We ran MACE-MPA-0 (machine-learned potential) on pyrochlore Bi2O7Ti2 and found that its heat of formation is -2.4 eV/atom.
We ran AM05 on CNbSiSn [#156] (remark: doubtful: it includes the strain energy of another functional's geometry) and found that its heat of formation is 0.7 eV/atom.
We ran PET-OMat-S (machine-learned potential) on BaBiClSr [#123] and found that its heat of formation is -1.5 eV/atom.
We ran rev-vdW-DF2 on S4SnW [#187] (remark: doubtful: it includes the strain energy of another functional's geometry) and found that its heat of formation is -0.5 eV/atom.
We ran LDA on Se4TaW [#164] (remark: doubtful: it includes the strain energy of another functional's geometry) and found that its heat of formation is -0.7 eV/atom.
We ran rev-vdW-DF2 on Sn2ZnF6 [Immm] and found that its heat of formation is -2.3 eV/atom.
When C15 HfV2 is calculated with r2SCAN, the heat of formation is 0.1 eV/atom.
When PtSi [#216] is calculated with PBE (remark: doubtful: it includes the strain energy of another functional's geometry), the heat of formation is -0.4 eV/atom. Experimentally, PtSi (Pnma) has a formation enthalpy of -120 kJ/mol (298.15 K).
When HfO6SiZn2 [#146] is calculated with PBE (remark: doubtful: it includes the strain energy of another functional's geometry), the heat of formation is -2.3 eV/atom.
We ran PBE on C3Nb2SiTa2 [#160] (remark: doubtful: it includes the strain energy of another functional's geometry) and found that its heat of formation is -0.6 eV/atom.
When MgAu2CrF7 [Imma] is calculated with PBE+U, the heat of formation is -2.3 eV/atom.
We ran r2SCAN+rVV10 on Ga3NSb2 [#71] (remark: doubtful: it includes the strain energy of another functional's geometry) and found that its heat of formation is 0.1 eV/atom.
When ordered Mg0.6Zn0.4O [#139] is calculated with PBE+D3(BJ) (remark: doubtful: it includes the strain energy of another functional's geometry), the heat of formation is -2.2 eV/atom.
We ran PBE+U on CoLaMn6O12 [#12] and found that its heat of formation is -2.2 eV/atom.
When Al2GaN4Y [#47] is calculated with MACE-MPA-0 (machine-learned potential), the heat of formation is -0.8 eV/atom.
When In2N5Y3 [#166] is calculated with PET-OMat-S (machine-learned potential), the heat of formation is -1.0 eV/atom.
When In4NPAs2 [P1] is calculated with PET-OMat-S (machine-learned potential), the heat of formation is -0.1 eV/atom.
When LaFe2Ge2 [I4/mmm] is calculated with r2SCAN (remark: doubtful: a missing or small moment may come from starting with too little spin, or none), the heat of formation is -0.3 eV/atom.
When AlBiTe2Zr2 [#115] is calculated with PBEsol, the heat of formation is -0.7 eV/atom.
We ran PBEsol on Pb3S2Se [#164] and found that its heat of formation is -0.6 eV/atom.
When PtSe [Fm-3m] is calculated with PET-MAD-S 1.6 (machine-learned potential), the heat of formation is -0.1 eV/atom.
When InScO3 [R32] is calculated with PBE, the heat of formation is -2.5 eV/atom.
We ran PBE on B3CoW3 [#63] and found that its heat of formation is -0.4 eV/atom.
We ran PET-OMat-S (machine-learned potential) on Pd2SiTeY2 [#160] and found that its heat of formation is -1.0 eV/atom.
When a 2D slab of HfSe2Te2V is calculated with PBE (remark: doubtful: it includes the strain energy of another functional's geometry), the heat of formation is -0.8 eV/atom.
When Fe2Ni3Pt3 [#99] is calculated with PBE (remark: doubtful: it includes the strain energy of another functional's geometry), the heat of formation is -0.1 eV/atom.
We ran PET-OMAD-S (machine-learned potential) on BrNTi2 [#187] and found that its heat of formation is -1.1 eV/atom.
We ran PBE on AuSbSn2 [P-3m1] and found that its heat of formation is 0.0 eV/atom.
We ran PBE on NiGe [P213] and found that its heat of formation is -0.2 eV/atom.
When MnV2O4 [Fd-3m] is calculated with PBEsol (remark: not the ground state), the heat of formation is -2.0 eV/atom.
We ran BLYP on InNi6Sn [#123] and found that its heat of formation is 0.0 eV/atom.
We ran PET-OMat-S (machine-learned potential) on CoPt3Si4 [#6] and found that its heat of formation is -0.6 eV/atom.